According to PET-OMat-S (machine-learned potential), Ta₂Nb₂MoC₅ [Imm2] (remark: without LO-TO splitting) has a highest-frequency Γ mode without LO–TO splitting of 637 1/cm. At the DFT (PBEsol) level, alpha-quartz SiO2 [P3221] (+1.2% biaxial strain in the (0001) plane) (remark: without LO-TO splitting) shows a highest-frequency Γ mode without LO–TO splitting of 1144 1/cm. In the lab, unstrained SiO2 (P3221) shows a highest zone-centre phonon of 1157 cm⁻¹ (1.5 K, infrared reflectivity fit).